Formula; Space group; Case; observed; Functional; Result
PbBi3Ge5O14(AsO4); P1; -; -; HSE; magnetic moment 0.00 μB/atom
ordered Hf0.25Zr0.75O2; I-42m; -; -; r²SCAN; static εr 63.6
elpasolite Cs2LiLuCl6; -; -; -; r²SCAN; magnetic moment 0.00 μB/atom
RbKNaTlF6; P21; -; -; r²SCAN; "calculated density 4.36 g cm⁻³; decomposition energy ΔEd (compound minus competing phases) 55 meV per atom; cohesion energy 3.62 eV atom⁻¹"
Co4 N1 Nb1 Te4; I4/m; -; -; r²SCAN; "maximum local magnetic moment 1.59 μB; magnetization 0.00 T; abs(P(EF)) 0.00 %; energy change from FM to the most stable non-FM ordering -39 meV per magnetic atom"
Hf3Nb4N8; P63/mmc; -; -; r²SCAN; heat of formation -1.62 eV atom⁻¹
Na2CaMn2GeV2O12; I41/acd; -; -; r²SCAN; calculated band gap Eg 0.83 eV
BaPb3; Pm-3m; no spin; -; r2SCAN+rVV10; atomic volume 32.6 Å^3/atom
3C-SiC; F-43m; -; formation enthalpy -73.1 kJ/mol (give or take 0.033, at 298 K); HSE; heat of formation -0.28 eV atom⁻¹
C2 Hg2 Si1 Ti4; P63/mmc; -; -; r²SCAN; atomic volume 14.6 Å^3/atom
Ba7 O21 W5; P-3m1; -; -; r2SCAN+rVV10; magnetic moment 0.00 μB/atom
K2 S11 Sn2 Y4; P4/ncc; P substitutional on S; -; r2SCAN+rVV10, against HSE06's band edges; "depth of the deepest CTL from the closest band edge 1.06 eV; position of the defect's donor level below E_CBM 1.32 eV; dopant acceptor level above the VBM 1.66 eV"